Within DFT-LDA, hexagonal diamond Si in P63/mmc is found to have a calculated band gap of 0.34 eV. In the lab, Si (P63/mmc) shows a band gap of 1.2 eV (4-layer polytype, optical transmission).
alpha-CF4 was studied in DD-r²SCANH, where its calculated band gap equals 17.26 eV.